Task: estimate the r2SCAN result for Co$_{23}$B$_6$ in No. 225.
Answer: elastic shear modulus 82 GPa and Young's modulus 221 GPa

Q: What does r2SCAN give for Al$_3$CuHf$_5$ in No. 193?
A: The elastic shear modulus is 71 GPa and the Young's modulus is 177 GPa.

Q: What does r2SCAN give for Zr2Ti2Cu2O in I4/mmm?
A: The elastic shear modulus is 48 GPa and the Young's modulus is 130 GPa.

Task: estimate the r2SCAN result for V3CAs in Cmcm.
Answer: elastic shear modulus 87 GPa and Young's modulus 229 GPa

Q: What does r2SCAN give for WTaC$_2$ in No. 187?
A: The elastic shear modulus is 220 GPa and the Young's modulus is 544 GPa.

Q: What does r2SCAN give for MgS$_2$ in No. 205?
A: The elastic shear modulus is 42 GPa and the Young's modulus is 104 GPa.

Q: What does r2SCAN give for Ti$_3$PbO$_7$ in No. 11?
A: The elastic shear modulus is 73 GPa and the Young's modulus is 189 GPa.

Task: estimate the r2SCAN result for Ti$_2$C (dititanium carbide) in No. 227.
Answer: elastic shear modulus 81 GPa and Young's modulus 206 GPa

Q: What does r2SCAN give for InZnMgBiO$_6$ in No. 146?
A: The elastic shear modulus is 62 GPa and the Young's modulus is 164 GPa.

Q: What does r2SCAN give for WAl$_5$O$_9$ in No. 147?
A: The elastic shear modulus is 165 GPa and the Young's modulus is 410 GPa.

Experiment gives NbN (hexagonal epsilon-NbN, P63/mmc) a shear modulus of 200.5 GPa (ceramic, 300 K, ultrasonic interferometry). Experiment gives NbN (hexagonal) a Young's modulus of 480 GPa.
Q: What does r2SCAN give for NbN (niobium nitride) in No. 189?
A: The elastic shear modulus is 177 GPa and the Young's modulus is 444 GPa.

Task: estimate the r2SCAN result for MoAl$_5$La$_5$SrO$_{18}$ in No. 99.
Answer: elastic shear modulus 126 GPa and Young's modulus 314 GPa

Q: What does r2SCAN give for YCu4Ga in Cmmm?
A: The elastic shear modulus is 54 GPa and the Young's modulus is 141 GPa.

Task: estimate the r2SCAN+rVV10 result for Sc3Ti2Ta2AlB8C2 in P-6m2.
Answer: elastic shear modulus 198 GPa and Young's modulus 455 GPa

As measured, HfTaC2 (alloy, Fm-3m) has a Young's modulus of 523.8 GPa.
Q: What does r2SCAN give for HfTaC2 in R-3m?
A: The elastic shear modulus is 220 GPa and the Young's modulus is 529 GPa.

Task: estimate the r2SCAN result for Hf5AlSn3 in P63/mcm.
Answer: elastic shear modulus 74.9 GPa and Young's modulus 186 GPa

Q: What does r2SCAN+rVV10 give for Al$_2$HgMg$_4$Te$_8$ in No. 119?
A: The elastic shear modulus is 15 GPa and the Young's modulus is 39 GPa.

Q: What does r2SCAN give for chalcopyrite CaGeN$_2$?
A: The elastic shear modulus is 55 GPa and the Young's modulus is 144 GPa.

Task: estimate the r2SCAN+rVV10 result for GeSi$_4$C$_5$ in No. 36.
Answer: elastic shear modulus 193 GPa and Young's modulus 449 GPa

Q: What does r2SCAN give for BeGa5SiBAs8 in P-42m?
A: The elastic shear modulus is 57 GPa and the Young's modulus is 138 GPa.

Q: What does r2SCAN give for weberite calcium pyroantimonate?
A: The elastic shear modulus is 96 GPa and the Young's modulus is 240 GPa.

Q: What does r2SCAN give for Sn$_3$GaNb$_5$ in No. 193?
A: The elastic shear modulus is 87 GPa and the Young's modulus is 221 GPa.

Task: estimate the r2SCAN result for Ca4PtPb3 in P4/mmm.
Answer: elastic shear modulus 25 GPa and Young's modulus 64 GPa

Q: What does r2SCAN give for HfPbO$_4$ in No. 88?
A: The elastic shear modulus is 49 GPa and the Young's modulus is 135 GPa.